crystal; symmetry; system; theory; remark; result; measured
Li2AlInTe4; I-4; -; HSE06@PBE; -; calculated bandgap energy 2.51 eV; -
wurtzite SiGe; -; -2% [1-100] uniaxial strain; PW91; without LO-TO splitting; highest Γ-point phonon frequency 405 cm-1; Si0.5Ge0.5 (diamond-type random alloy, Fd-3m): highest zone-centre phonon 490 cm⁻¹ (film, 300 K, Raman scattering)
CdGeSe2; P4mm; -; r2SCAN+rVV10; -; "density of states N(E) averaged over approximately E_F ± 0.2 eV 0.200 states/eV per atom; average electron speed at the Fermi level 4.045 10⁵ m/s"; -
hexagonal Re1 Se1 Te1; P-6m2; -; r2SCAN+rVV10; doubtful: it includes the strain energy of another functional's geometry; heat of formation 0.05 eV per atom; -
RuNiAgAl; F-43m; -; GGA-PBE; without LO-TO splitting; highest Γ-point phonon frequency 257 cm-1; -
hexagonal FeTaS4 (iron tantalum sulfide); P-6m2; +3% biaxial strain in (0001), no Poisson relaxation; PBE+D3(BJ); -; "density of states N(E) averaged over approximately E_F ± 0.2 eV 0.673 states/eV per atom; electron spin polarization in an energy window around E_F -20.51 %; maximum atom-resolved spin moment 1.650 Bohr magnetons; E_strain 19.75 meV per atom; average of the two in-plane principal stresses (tension taken as positive) 5.752 GPa"; -
tetragonal Mn6AlSnC2 (manganese aluminum tin carbide); P4/mmm; -; DFT-LDA; -; average volume per atom 10.8 Å^3/atom; -
rhombohedral Ge1 Mg2 O6 Ti1; R3; under an applied pressure of 5 GPa; GGA-PBE; -; harmonic average of the effective mass of holes over crystal directions 1.538 m_0; -
rhombohedral intermetallic WMn; R-3m; -; PET-OMat-S (machine-learned potential); not the ground state; average volume per atom 14.0 Å^3/atom; -
cubic intermetallic ThDy; Pm-3m; -; LDA+SOC; not the ground state; "density of states N(E) averaged over approximately E_F ± 0.2 eV 5.587 states/eV per atom; average electron speed at the Fermi level 0.985 10⁵ m/s; maximum atom-resolved spin moment 4.532 Bohr magnetons"; -
hexagonal WMoS4 (tungsten molybdenum sulfide); P-6m2; +2% equibiaxial strain in (0001); PBE+D3(BJ); -; "E_strain 11.65 meV per atom; average of the two in-plane principal stresses (tension taken as positive) 5.441 GPa"; -
monoclinic VFeTiO5 (vanadium iron titanium oxide); Cm; -; r²SCAN; -; magnetization M 0.00 Bohr magnetons per atom; -
orthorhombic intermetallic Fe2CoPt; Pmmm; -; EAM (force field); -; "G_H 40.33 GPa; Hill-averaged Young's modulus 112.1 GPa; isotropic Poisson ratio (VRH) 0.390; isotropic aggregate V_P 4.192 km/s; polycrystalline shear wave velocity 1.781 km/s; θ_D from elastic constants 262.2 K"; -
monoclinic Rb4ZnHgCl8 (rubidium zinc mercury chloride); Pm; -; GGA-PBEsol; -; electron effective mass 0.76 m_0; -
W3MoSi8; P2/m; -1.5% biaxial strain in the (010) plane; PET-MAD-S 1.6 (machine-learned potential); -; "E_strain 10.81 meV per atom; average of the two in-plane principal stresses (tension taken as positive) -8.947 GPa"; -
trigonal Hf1 K2 S6 Sb2; P-3; -; r²SCAN; -; calculated minimum direct band gap 2.079 eV; -
hexagonal C2 Mo1 Si1; P63mc; -; GGA-PBE; without LO-TO splitting; highest Γ-point phonon frequency 760 cm-1; -
tetragonal Y2ScInN4 (yttrium scandium indium nitride); I-4m2; -; HSE; -; calculated bandgap energy 1.80 eV; -
orthorhombic Ca2Pd2Ge (calcium palladium germanide); Fdd2; -; GGA-PBE; -; density of states N(E) averaged over approximately E_F ± 0.2 eV 0.318 states/eV per atom; -
cubic RbPbBr3 (rubidium lead bromide); Pm-3m; lattice parameters set to RbCdBr3 values; WC; -; calculated minimum direct band gap 0.256 eV; -
trigonal As1 Hg2 I1; P3m1; -; GGA-PBEsol; -; average volume per atom 29.0 Å^3/atom; -
monoclinic S3 Se1 Zr2; Cm; -; PBE+D3(BJ); doubtful; length of lattice vector a 12.32 Å; -
monoclinic Ge5 N8 Si1; Pm; -1.5% equibiaxial strain in (001); r²SCAN; -; "first-shell N bond distance (max.) 1.861 Å; strain component in the direction normal to (001) 1.156 %"; -
CuPt-ordered Ga2AsSb; R3m; -; GGA-PBEsol; -; "ρ 5.454 g cm⁻³; ⟨d_NN⟩ 2.503 Å; length of lattice vector a 4.166 Å; cell parameter along the c axis 20.43 Å; average distance from the Ga site to its 4 nearest neighbors 2.553 Å"; -